Simulation summary

[PET-OMAD-S (machine-learned potential)] SiO₂ (Fd3̄m), -2.4% uniaxial strain along [001]: atomic volume = 17.1 A^3/atom [experimental value: unstrained SiO2 (Fd-3m): volume 15.04 Å³/atom (diffraction)]
[PBE+D3(BJ)] SbNbS₄ (P6̄m2), +2% biaxial strain in the (0001) plane: atomic volume = 20.7 A^3/atom
[r²SCAN] NiCuAl2 (P4/mmm): atomic volume = 12.3 A^3/atom
[PET-MAD-S 1.6 (machine-learned potential)] w-BN (P63mc), +1% biaxial strain in the (0001) plane: atomic volume = 6.0 A^3/atom [experimental value: unstrained BN (F-43m): volume 5.91 Å³/atom (diffraction)]
[rSCAN] ZrN (P6₃/mmc), +1.5% uniaxial strain along [11-20]: atomic volume = 12.1 A^3/atom [experimental value: unstrained ZrN (Fm-3m): volume 11.99 Å³/atom (diffraction)]
[r²SCAN] PtNi₃GeSi₃ (Pm), +3% uniaxial strain along [001]: atomic volume = 13.2 A^3/atom
[LDA] Ti2Mo2SeTe7 (P3m1), -2.4% biaxial strain in the (0001) plane: atomic volume = 23.7 A^3/atom
[GGA-PBE] K₃BiNb₂O₉ (P4mm), +1.2% biaxial strain in the (001) plane: atomic volume = 14.1 A^3/atom
[PET-OMAD-S (machine-learned potential)] HfTi₃Si₃Ge (Pm): atomic volume = 15.4 A^3/atom
[SevenNet-0 (machine-learned potential)] Tl₂InGaSe₄ (I4̄2m): atomic volume = 28.9 A^3/atom
[PET-OMat-S (machine-learned potential)] MoCoSi (F4̄3m): atomic volume = 14.2 A^3/atom
[PET-OMAD-S (machine-learned potential)] TiMoSeS (P3m1), -1.5% uniaxial strain along [11-20]: atomic volume = 14.9 A^3/atom